Simulation summary

InAlAsSb [Pmmn, #59] / PBEsol / cell volume per atom 22.3 A^3/atom
Ba2Y2TeSe3H2 [Fmmm] / SG4 / cell volume per atom 26.6 A^3/atom
Ta₂Se [P4/nmm, #129] / r2SCAN+D3(BJ) / cell volume per atom 18.7 A^3/atom [measured: volume 18.67 Å³/atom (diffraction)]
CaHgSn [P6₃mc, #186] / PET-OMat-S (machine-learned potential) / cell volume per atom 27.2 A^3/atom
CsVAsPS₇ [P1, #1] / HSE06 / cell volume per atom 27.7 A^3/atom
Zr₃SSe₅ [P31m, #157] / HSE06+D3 / cell volume per atom 25.6 A^3/atom
Rb2CdSnCl6 [R-3] / PBEsol / cell volume per atom 29.5 A^3/atom
MgNiO₃ [R3̄, #148] / HSE06 / cell volume per atom 9.2 A^3/atom
RuRh₂CoAl₄ [C2/m, #12] / r2SCAN / cell volume per atom 12.7 A^3/atom
NbPtAg₄ [P2/m, #10] / PBEsol / cell volume per atom 16.4 A^3/atom
α-VIr [Cmmm] / PET-OMat-S (machine-learned potential) / cell volume per atom 13.8 A^3/atom [measured: volume 13.67 Å³/atom (diffraction)]
NiAs-type titanium monoselenide / r2SCAN / cell volume per atom 17.2 A^3/atom [measured: volume 17.06 Å³/atom (diffraction)]
PdAl₄Si [R3̄m, #166] / PBEsol / cell volume per atom 17.4 A^3/atom
Ga3AlSe2S2 [Cm] / rev-vdW-DF2 / cell volume per atom 23.3 A^3/atom
RuCo₄NiCu₂ [Immm, #71] / SevenNet-l3i5 (machine-learned potential) / cell volume per atom 11.5 A^3/atom
Sn₄HfZr₃S₁₂ [Pm, #6] / PBEsol / cell volume per atom 23.0 A^3/atom
Hf₂AgZn₂ [P4/mbm, #127] / PBEsol / cell volume per atom 17.4 A^3/atom
γ′-gallium selenide / r2SCAN+D3(BJ) / cell volume per atom 24.6 A^3/atom [measured: GaSe (P63/mmc): volume 24.13 Å³/atom (diffraction)]
Cu₄Ag₃In₃Sn₂ [Cm, #8] / PET-OMAD-S (machine-learned potential) / cell volume per atom 19.3 A^3/atom
Pb5Sn2Se7 [C2/m] / PBEsol / cell volume per atom 27.8 A^3/atom
PbZn₂CdSSe₃ [Pmm2, #25] / HSE06 / cell volume per atom 27.3 A^3/atom
NaAgTeI₆ [R3, #146] / r2SCAN+D3(BJ) / cell volume per atom 37.1 A^3/atom
BaPb₂SrO₄ [Cmmm, #65] / PBEsol / cell volume per atom 17.9 A^3/atom
Zn₃SSe₂ [Cc, #9] / PET-OMat-S (machine-learned potential) / cell volume per atom 22.4 A^3/atom